[rev-vdW-DF2] MgO (space group P4/mmm, tetragonal): V/N = 16 Å^3/atom; vs expt.: MgO (Fm-3m): volume = 9.34 Å³/atom (diffraction)
[MACE-MPA-0 (machine-learned potential)] ZnMgO2 (space group P3m1, trigonal): V/N = 12 Å^3/atom
[PET-OMAD-S (machine-learned potential)] Au4BN2Cl (space group P4/mmm, tetragonal): V/N = 15 Å^3/atom
[PW91] SnNiAg2 (space group Pm, monoclinic): V/N = 17 Å^3/atom
[PET-MAD-S 1.6 (machine-learned potential)] CoMn (space group P-6m2, hexagonal), -1.5% axial strain in the [0001] direction: V/N = 10 Å^3/atom
[GFN1-xTB (tight binding)] B2NP (space group R3m, rhombohedral), (0001) plane strained biaxially by +1%: V/N = 9 Å^3/atom
[r²SCAN] Ta2SrCaO6 (space group P4/mmm, tetragonal): V/N = 13 Å^3/atom
[r²SCAN] MoTaCN (space group P-6, hexagonal): V/N = 11 Å^3/atom